When Al5GaCo6 (010) [No. 65] (t_film = 12.0 Å) is calculated with hybrid DFT (HSE06), the calculated band gap is 0.00 eV.
We ran B1WC on Zn4Se2TeS [No. 6] and found that its calculated band gap is 1.64 eV.
When In6Y [No. 125] is calculated with HISS, the calculated band gap is 0.00 eV.
We ran hybrid DFT (HSE06) on CaBa2B2Se6 [No. 12] and found that its calculated band gap is 2.61 eV.
We ran HSE12s on Al3Ga2Zr (001) [No. 15] (t_film = 15.6 Å) and found that its calculated band gap is 0.00 eV.
When Ni4MgP2 (11-20) [No. 166] (t_film = 3.8 Å) is calculated with SOGGA, the calculated band gap is 0.00 eV.
In experiments on bulk NbGdO4 (monoclinic fergusonite, C2/c), the band gap is 4.93 eV (powder, UV-vis diffuse reflectance). When NbGdO4 (010) [No. 13] (t_film = 10.9 Å) is calculated with hybrid DFT (HSE06), the calculated band gap is 4.71 eV.
We ran DFT (LDA) on Bi2UY [No. 123] and found that its calculated band gap is 0.00 eV.
We ran hybrid DFT (HSE06) on GaMg (11-20) [No. 187] (t_film = 4.7 Å) and found that its calculated band gap is 0.00 eV.
When ScCoC2 [P4/nmm] is calculated with r2SCAN+rVV10, the calculated band gap is 0.00 eV.
When a slab model of the (100) surface of AlMn (thickness t ≈ 8 Å (ordered-cell indices), Ga substitution at the outermost Al sites) is calculated with PBEsol+DMFT, the calculated band gap is 0.00 eV.
When bulk ZrS3 (P21/m) is measured, the optical gap is 2.0 eV (rounded literature value). We ran HSE06@PBE on an ultrathin sheet of ZrS3 [No. 11] (1-layer slab) and found that its calculated band gap is 2.18 eV.
We ran DFT (LDA) on ZnBa2 (110) [No. 139] (t_film = 11.5 Å) and found that its calculated band gap is 0.00 eV.
When CsLaTe2 [R-3m] is calculated with hybrid DFT (HSE06), the calculated band gap is 2.25 eV.
When Co3WTa [No. 9] is calculated with hybrid DFT (HSE06), the calculated band gap is 0.00 eV.
We ran r2SCAN+rVV10 on ZrNi2Ge2 [No. 129] and found that its calculated band gap is 0.00 eV.
When a (101) film of PdAuAl4 (about 14 Å thick ({111} on the underlying cubic axes), with Ga for the outermost Al) is calculated with hybrid DFT (HSE06), the calculated band gap is 0.00 eV.
We ran hybrid DFT (HSE06) on the (100) surface of Nb8V2Mo [C2/m] (7.5 Å film) and found that its calculated band gap is 0.00 eV.
When KRbS (010) [No. 62] (t_film = 9.9 Å) is calculated with MGGAC, the calculated band gap is 2.63 eV.
We ran PBEsol+DMFT on the (001) surface of CrIr4 [I4/m] (3.8 Å film) and found that its calculated band gap is 0.00 eV.
When Al2Ga3N2P3 [No. 8] is calculated with HISS, the calculated band gap is 1.25 eV.
We ran r2SCAN+rVV10 on FeCo4Ni4 [I4/mmm] and found that its calculated band gap is 0.00 eV.
We ran DFT (PBEsol) on GdY3Cu2O8 [Amm2] and found that its calculated band gap is 0.00 eV.
When Sn2Ca6O (0001) [No. 164] (t_film = 11.3 Å) is calculated with HISS, the calculated band gap is 0.00 eV.